Simulation summary

nickel trialuminide (P-1); r2SCAN meta-GGA; V/N 13.8 Å³/atom
MgZr2In (Fm-3m); DFT-LDA; lowest zone-centre optic mode frequency (negative when imaginary) 145.2 cm^-1
Y2Zn6Sn (P-3m1); PET-MAD-S 1.6 (machine-learned potential) (remark: without LO-TO splitting); highest-frequency Γ mode without LO–TO splitting 208 cm^-1
Sr4SiGeO8 (F222); MACE-MPA-0 (machine-learned potential); formation energy from the elements -2.91 eV per atom
Mo3Co3Al2 (R32), at 8 GPa; rev-vdW-DF2; computed energy gap 0.00 eV
CaMnF6 (R-3), -4.5% uniaxial strain parallel to [0001]; DFT-LDA; net magnetization 0.38 μB per atom
B19 CdAu; r2SCAN meta-GGA; computed energy gap 0.00 eV
hexagonal osmium diboride; r2SCAN meta-GGA; mean density of states in a window of roughly ±0.2 eV centred on EF 0.313 states/eV per atom; orientationally averaged unscreened plasma frequency 3.754 eV; unscreened plasma energy in the basal plane 3.078 eV; bare c-axis plasma frequency ωp,c 4.830 eV; directionally averaged resistivity–mean free path product 15.71 10⁻¹⁶ Ω m²; ab-plane ρ × λ 20.24 10⁻¹⁶ Ω m²
Ag2GaBSSe3 (P1), +1% biaxial strain in the (001) plane; HSE06 hybrid DFT; computed energy gap 2.17 eV
Bi3ScSe3Te3 (R3m); rVV10; me* 0.25 m0
BaCu2Al (R-3m); HSEsol; lowest zone-centre optic mode frequency (negative when imaginary) 54.24 cm^-1
Cu2CdSnS2Te2 (Fmm2); r2SCAN meta-GGA; unit-cell edge length a 8.353 Å; unit-cell parameter b 8.376 Å; cell length c 11.65 Å; theoretical density 5.522 g/cm³; mean NN distance 2.451 Å; d_min(Sn–first shell) 2.495 Å
La2Cu2Zn (Immm); BLYP; computed energy gap 0.00 eV
IrN2 (P21/c), +1.5% uniaxial strain along [100]; HSE06 hybrid DFT; unit-cell edge length a 4.873 Å; unit-cell parameter b 4.863 Å; cell length c 4.839 Å; theoretical density 13.44 g/cm³; mean NN distance 1.621 Å; d_min(N–first shell) 1.417 Å
LaGaOSe2 (Pbcm); HSE12s+SOC; computed energy gap 2.49 eV
Hg2SnGeAs4 (I-4); r2SCAN meta-GGA; highest Γ-point phonon frequency of the simulation cell 248.7 cm^-1
Sc2GaAlN4 (P4/mmm), +1.2% biaxial strain in the (001) plane; PET-OMat-S+D3(BJ) (machine-learned potential); V/N 10.4 Å³/atom
B4 zinc monoxide, -2% biaxial strain parallel to (10-10); TASK; computed lowest direct bandgap 2.036 eV [expt.: unstrained ZnO (wurtzite, P63mc): band gap 3.37 eV (bulk)]
scandium(III) iodide (R-3), +1.5% biaxial strain parallel to (0001); DD-RSH-CAM; computed lowest direct bandgap 4.254 eV
Au3TaSe4 (P-43m); TASK; hole eff. mass (directional harmonic avg.) 0.472 m0
Cs2AuF (R-3m); SCAN; me* 0.45 m0
NaIr2 (Fd-3m), on the lattice of NaPt2; r2SCAN meta-GGA; mean density of states in a window of roughly ±0.2 eV centred on EF 1.608 states/eV per atom; orientationally averaged unscreened plasma frequency 3.834 eV; directionally averaged resistivity–mean free path product 12.22 10⁻¹⁶ Ω m²
RbLiHgF6 (P312), on the lattice of KLiHgF6; AM05; mean density of states in a window of roughly ±0.2 eV centred on EF 1.064 states/eV per atom
cubic perovskite barium metasilicate; SCAN (remark: doubtful); hole eff. mass (directional harmonic avg.) 0.944 m0
Mg2CdZnTe4 (Pmm2); DFT (PBEsol); V/N 32.1 Å³/atom
HgCu3S3Te (R3m); r2SCAN meta-GGA; theoretical density 6.234 g/cm³; mean NN distance 2.321 Å; unit-cell edge length a 3.764 Å; cell length c 40.06 Å; Cu-site bond length averaged over the 4 nearest neighbours 2.291 Å
Na2HPS4 (P1); PET-MAD-S 1.6 (machine-learned potential) (remark: without LO-TO splitting); highest-frequency Γ mode without LO–TO splitting 2475 cm^-1
NiZnGaAl (F-43m); optB88-vdW; mean density of states in a window of roughly ±0.2 eV centred on EF 0.573 states/eV per atom; average vF 6.901 10⁵ m/s
CaFCl (R-3m); HSE06+D3(BJ); V/N 19.8 Å³/atom [expt.: CaFCl (P4/nmm): volume 17.23 Å³/atom (diffraction)]
Ca5S4Se (I4/mmm); r2SCAN meta-GGA; V/N 23.8 Å³/atom
Ta5Pt (C2/m), +1.5% biaxial strain parallel to (100); SevenNet-0 (machine-learned potential); total energy per atom referenced to zero strain 3.031 meV/atom; average in-plane stress (tensile positive) 1.832 GPa
NbPt2S2Se4 (P3m1); revTPSS (remark: doubtful: it includes the strain energy of another functional's geometry); formation energy from the elements -0.48 eV per atom